{"formula": "magnesium metagermanate (MgGeO3)", "sg": "P4mm", "xc": "r2SCAN+rVV10", "calculated band gap Eg [eV]": 2.09, "expt.": "MgGeO3 (Pbca): optical gap = 5.68 eV (polycrystal, 295 K, diffuse reflectance)"}
{"formula": "AlAgMo2O8", "sg": "P-3m1", "xc": "r2SCAN+rVV10", "cell volume per atom [Å3/atom]": 13.8}
{"formula": "MgMnSi", "sg": "P4/nmm", "xc": "DFT-r2SCAN", "C13 [GPa]": 38.85, "C33 [GPa]": 169.4, "C44 [GPa]": 48.98, "highest spin magnetic moment among all atomic sites [μ_B]": 2.620, "isotropic Poisson ratio (VRH)": 0.201, "polycrystalline P-wave velocity [km s⁻¹]": 6.359}
{"formula": "Sr2UCu2S5", "sg": "C2/m", "xc": "DFT-PBEsol", "cell volume per atom [Å3/atom]": 20.7}
{"formula": "CoPt3Ti3Al", "sg": "C222", "xc": "MACE-MPA-0 (machine-learned potential)", "formation enthalpy [eV atom⁻¹]": -0.76}
{"formula": "MgPd6In", "sg": "P4/mmm", "xc": "DFT-PBEsol", "electronic DOS in a window of about ±0.2 eV centered on the Fermi energy [states/eV per atom]": 0.980, "Hill-averaged shear modulus GH [GPa]": 44.86, "Hill Young's modulus EH [GPa]": 123.2, "C11 [GPa]": 189.6, "C12 [GPa]": 147.5, "C13 [GPa]": 147.8}
{"formula": "MgMn2SnO6", "sg": "R3", "xc": "vdW-DF-cx", "net spin moment [Bohr magnetons per atom]": 0.80}
{"formula": "Sr3In2O5Se", "sg": "P4/mmm", "xc": "DFT-r2SCAN", "remark": "without LO-TO splitting", "highest-frequency Γ mode without LO–TO splitting [1/cm]": 703}
{"formula": "LaHfSbO6", "sg": "P312", "xc": "SevenNet-0 (machine-learned potential)", "cell volume per atom [Å3/atom]": 14.7}
{"formula": "V3Cr3Ge2", "sg": "R32", "xc": "DFT-HSE06", "remark": "without LO-TO splitting", "highest-frequency Γ mode without LO–TO splitting [1/cm]": 326}
{"formula": "Fe14MnCo", "sg": "I4/mmm", "xc": "DFT-r2SCAN", "net spin moment [Bohr magnetons per atom]": 2.43}
{"formula": "matlockite-type PbFBr", "xc": "RPA@r2SCAN", "energy relative to the Cmcm phase [meV atom⁻¹]": -95.61}
{"formula": "BaAs", "sg": "P6_3/mmc", "xc": "DFT (LDA)", "electronic DOS in a window of about ±0.2 eV centered on the Fermi energy [states/eV per atom]": 0.764, "average electron speed at the Fermi level [10⁵ m/s]": 3.051}
{"formula": "Pt6HfGe4", "sg": "P-6m2", "xc": "DFT-PBEsol", "formation enthalpy [eV atom⁻¹]": -0.50}
{"formula": "Cu2HPS4", "sg": "P1", "xc": "PBEsol+D3(BJ)", "calculated smallest direct gap [eV]": 1.312}
{"formula": "ordered Zr0.5Ti0.5Si2", "sg": "P-1", "case": "sheared by +1.5% between the [100] and [010] axes", "xc": "DFT-r2SCAN", "⟨dNN⟩ [angstrom]": 2.506, "shortest Si–neighbor distance in the first coordination shell [angstrom]": 2.379, "maximum first-shell bond length around silicon [angstrom]": 2.928}
{"formula": "MgZn6S6Se", "sg": "R3m", "xc": "DFT-r2SCAN", "CBM effective mass [m₀]": 0.19}
{"formula": "Zr6CN5", "sg": "C2/m", "case": "uniaxial [010] strain of +2%", "xc": "SevenNet-0 (machine-learned potential)", "strain-induced change in total energy [meV atom⁻¹]": 3.939, "uniaxial stress σ (positive in tension) [GPa]": 5.071}
{"formula": "Bi2Te3", "sg": "R-3m", "case": "at 3 GPa", "xc": "DFT-HSE06", "calculated band gap Eg [eV]": 0.00, "expt.": "Bi2Te3 (rhombohedral tetradymite, R-3m) at ambient pressure: band gap = 0.15 eV (spectroscopy)"}
{"formula": "chromium selenide bromide (CrSeBr)", "sg": "C2/m", "case": "magnetic ordering: 120° spiral", "xc": "DFT-HSE06", "highest spin magnetic moment among all atomic sites [μ_B]": 3.156, "E − E(FM start) [meV per Cr atom]": 89.25}
{"formula": "CaCuZn2Se4", "sg": "I-42m", "xc": "DFT-PBEsol", "cell volume per atom [Å3/atom]": 24.4}
{"formula": "KMoOsO6", "sg": "P-31c", "xc": "DFT-r2SCAN", "formation enthalpy [eV atom⁻¹]": -1.68}
{"formula": "CaRuFeP2", "sg": "I-4m2", "xc": "DFT-HSE06", "electronic DOS in a window of about ±0.2 eV centered on the Fermi energy [states/eV per atom]": 0.233}
{"formula": "Lu5BiSe4", "sg": "Immm", "xc": "PET-OMat-S (machine-learned potential)", "formation enthalpy [eV atom⁻¹]": -1.38}
{"formula": "GaSBr", "sg": "Amm2", "xc": "DFT (LDA)", "calculated band gap Eg [eV]": 1.96}
{"formula": "In2SnAs", "sg": "P63/mmc", "xc": "DFT-HSE06", "remark": "without LO-TO splitting", "highest-frequency Γ mode without LO–TO splitting [1/cm]": 140}
{"formula": "Li3NbO8", "sg": "I-42m", "xc": "DFT-PBEsol", "calculated band gap Eg [eV]": 2.56}
{"formula": "ordered Ge0.375Sn0.375Si0.25", "sg": "Cm", "case": "(001)-plane biaxial strain: +0.5%", "xc": "DFT-HSE06", "maximum first-shell bond length around silicon [angstrom]": 2.628, "strain along the (001) plane normal [%]": -0.391}
{"formula": "C2H5F6N2As", "sg": "P21/c", "xc": "PET-MAD-S 1.6+D3(BJ) (machine-learned potential)", "compression modulus [GPa]": 18}
{"formula": "cobalt metagermanate (CoGeO3)", "sg": "R32", "xc": "SevenNet-l3i5 (machine-learned potential)", "cell volume per atom [Å3/atom]": 10.1, "expt.": "CoGeO3 (C2/c): volume = 11.11 Å³/atom (diffraction)"}
{"formula": "Hf5Sb4", "sg": "I4/m", "xc": "DFT-r2SCAN", "ρ [g/cm3]": 10.10, "⟨dNN⟩ [angstrom]": 2.914, "unit-cell edge length a [angstrom]": 10.92, "mean distance between the Hf site and its first-shell neighbors [angstrom]": 3.104}
{"formula": "CoTi2Te4", "sg": "C2/m", "xc": "DFT-PBEsol", "unit-cell edge length a [angstrom]": 13.74, "b lattice parameter [angstrom]": 3.765, "cell parameter along the c axis [angstrom]": 6.444, "ρ [g/cm3]": 7.432, "⟨dNN⟩ [angstrom]": 2.617, "lattice parameter β (conventional cell) [deg]": 117.0}